DFT results

Crystal; Symmetry; System; Functional; Remark; Result; measured
rhombohedral BeMg3STe3; R3m, No. 160; -; B3LYP; -; "calculated minimum direct band gap 3.142 eV; GH 21.02 GPa; VRH Young's modulus 54.27 GPa; C11 75.86 GPa; C12 32.05 GPa; C13 23.53 GPa"; -
tetragonal MgO; P4_2/mnm, No. 136; -; BEEF-vdW; -; V/N 13 A^3/atom; MgO (Fm-3m): volume = 9.33 Å³/atom (diffraction)
cubic CdPt3; Pm-3m, No. 221; -; rev-vdW-DF2; doubtful; Fermi-surface average of vF 3.839 10⁵ m/s; -
orthorhombic Ni4Fe; Immm, No. 71; (100) in-plane biaxial strain of +1.5%; r²SCAN; -; V/N 11 A^3/atom; -